[DFT-LDA] TaVO5 in Pm: calculated band gap = 0.59 eV
[DFT (PBE)] Nb₃VCN₃ in Pmm2: mean atomic volume = 10.5 Å³/atom
[MACE-MPA-0+D3(BJ) (machine-learned potential)] WMo₃Se₃S₃Te₂ in Pm, +1.5% (001) biaxial strain: mean atomic volume = 21.1 Å³/atom
[DFT (PBE)] In₂GaAlAs₄ in R3m, fixed In₂GaAlP₄ cell: mean nearest-neighbour distance = 2.437 angstrom, average of the 4 shortest interatomic distances from the As site = 2.485 angstrom
[DFT (PBE)] Hf₉Re₃MnP in P6₃/mmc: mean atomic volume = 19.1 Å³/atom
[DFT (PBEsol)] CrMnB₈ in P2/m: formation energy from the elements = -0.34 eV per atom
[rigid-ion Morse (force field)] Zr3GeO8 in I-42m, +1% uniaxial strain along [110]: mean atomic volume = 11.1 Å³/atom; vs lab value: unstrained Zr3GeO8 (I-42m): volume = 10.91 Å³/atom (diffraction)
[MACE-MPA-0 (machine-learned potential)] Ti2HfCN2 in P3m1: bulk modulus B = 274 GPa
[DFT (PBE)] ScGa₃O₆ in P3̄m1: CBM effective mass = 0.28 m₀
[DFT (PBEsol)] antifluorite Be₂Si, +1% (001) biaxial strain: mean atomic volume = 12.2 Å³/atom
[RPBE] Fe3Ge in Fm-3m: net spin moment = 1.50 μ_B/atom; vs lab value: saturation moment per atom = 1.323 μB (saturation magnetisation)
[MACE-MPA-0 (machine-learned potential)] Li2LaAl in Fm-3m (remark: without LO-TO splitting): top zone-centre optical mode = 304 cm⁻¹
[DFT (PBEsol)] NiCu₂Zn in P4/mmm: D(E) averaged from about 0.2 eV below to about 0.2 eV above E_F = 0.277 states/eV per atom, average band velocity magnitude at E_F = 6.636 10⁵ m/s
[PET-OMat-S (machine-learned potential)] BePbSSe in P3m1 (remark: doubtful: it includes the strain energy of another functional's geometry): formation energy from the elements = -0.49 eV per atom
[DFT-LDA] nickel(II) bromide (NiBr₂) in R3̄m, +2.4% (0001) biaxial strain: maximum local spin moment = 1.342 Bohr magnetons; vs lab value: unstrained NiBr2 (CdCl2 type, R-3m): ordered moment = 2 μB (for Ni)
[DFT (PBE)] CsCl-type AuLi: ρ = 11.15 g/cm^3, mean nearest-neighbour distance = 2.701 angstrom, lattice parameter a = 3.119 angstrom, average of the 8 shortest interatomic distances from the Li site = 2.701 angstrom
[DFT-LDA] ordered Cd₀.₂₅Zn₀.₇₅Se in P4̄3m: directionally averaged hole effective mass (harmonic mean) = 0.182 m₀
[DFT (PBEsol)] Hf2WMoN4 in C2/m: D(E) averaged from about 0.2 eV below to about 0.2 eV above E_F = 0.243 states/eV per atom
[PET-OMat-S+D3(BJ) (machine-learned potential)] Li₂TaNbO₆ in R3, uniaxially strained by -2.4% along [112̄0]: mean atomic volume = 10.5 Å³/atom
[DFT-LDA] CdGaS₂Cl in P2/m: CBM effective mass = 0.21 m₀
[DFT (PBE)] PbSnCl4 in R-3m (remark: without LO-TO splitting): top zone-centre optical mode = 170 cm⁻¹
[DFT (PBEsol)] ordered GaP₀.₆As₀.₄ in Imm2: v_L (polycrystal) = 5.552 km/s, speed of sound (shear waves, polycrystal) = 3.243 km/s, Debye temperature Θ_D from the average sound velocity = 387.6 K
[rev-vdW-DF2] HgSnSTe in Amm2: D(E) averaged from about 0.2 eV below to about 0.2 eV above E_F = 0.288 states/eV per atom, average band velocity magnitude at E_F = 7.084 10⁵ m/s
[DFT (PBEsol)] InBNAs in R3m: ρ = 6.031 g/cm^3, mean nearest-neighbour distance = 1.833 angstrom, lattice parameter a = 3.451 angstrom, c-axis lattice parameter = 17.19 angstrom, average of the 3 shortest interatomic distances from the As site = 2.134 angstrom
[vdW-DF2] ZnSnO2 in P4mm: C33 = 36.69 GPa, C44 = 7.57 GPa, Poisson's ratio (Voigt–Reuss–Hill average) = 0.365
[r2SCAN meta-GGA] MgMnSeTe in Pmm2 (remark: not the ground state): maximum local spin moment = 4.334 Bohr magnetons
[PBE+U] EuCoAl in Pnma: lattice parameter a = 7.677 angstrom, length of lattice vector b = 4.574 angstrom, c-axis lattice parameter = 6.738 angstrom
[AM05] HfNb₃ in P4/mmm: frequency of the lowest Γ-point optical mode (negative values denote imaginary frequencies) = 91.21 cm⁻¹
[DFT (PBE)] AgCdVO₄ in Pnma, uniaxially strained by -1.2% along [001]: calculated minimum direct energy gap = 1.952 eV
[PBE+D3(BJ)] BiAsSe₂Te in R3m: formation energy from the elements = -0.23 eV per atom
[revTPSS] Hf2Au in I4/mmm, -2.25% uniaxial strain along [100]: D(E) averaged from about 0.2 eV below to about 0.2 eV above E_F = 0.351 states/eV per atom, average band velocity magnitude at E_F = 5.214 10⁵ m/s, strain energy = 4.670 meV/atom, uniaxial stress σ (positive in tension) = -3.569 GPa
[PET-OMat-S (machine-learned potential)] Co₃NiSi₈ in C2/m, +3% (100) biaxial strain: mean atomic volume = 13.4 Å³/atom